Simulation summary

crystal; symmetry; system; theory; result; lab value
Sr2ZnAl; R3m, #160; -; r²SCAN+D3(BJ)-ATM+SOC; mean atomic volume 35 Å3/atom; -
CsKNa2Se2; P4mm, #99; -; PET-OMAD-S+D3(BJ) (machine-learned potential); formation energy -1.1 eV/atom; -
MgIn2SnO6; R3, #146; -; DFT-r2SCAN; "lowest Γ-point phonon frequency excluding acoustic modes (imaginary reported as negative) 139.2 cm⁻¹; average high-frequency dielectric constant 4.016; orientationally averaged refractive index in the long-wavelength limit 2.004; linear birefringence (e-ray index minus o-ray index) -0.050"; -
lead tetrafluoride; I4/mmm, #139; +1.5% equibiaxial strain in (001); rev-vdW-DF2; mean atomic volume 15 Å3/atom; unstrained PbF4 (I4/mmm): volume 14.48 Å³/atom (diffraction)
MnFe2; Cmcm; +1.2% biaxial strain in the (100) plane; MEAM (force field); lowest Γ-point phonon frequency excluding acoustic modes (imaginary reported as negative) 81.09 cm⁻¹; -
AgCd2AlTe4; I-42m, #121; pressure: 1.5 GPa; r²SCAN+rVV10; mean atomic volume 31 Å3/atom; -
Mn3Pb; P63/mmc; -; vdW-DF2; "electronic DOS in a window of about ±0.2 eV centered on the Fermi energy 1.231 states/eV per atom; spin polarisation of the electronic states near the Fermi level 42.86 %; largest single-site spin moment (m_max) 1.519 Bohr magnetons"; -
BaScAgSe3; Cmcm, #63; -; DD-RSH-CAM; computed energy gap 2.2 eV; -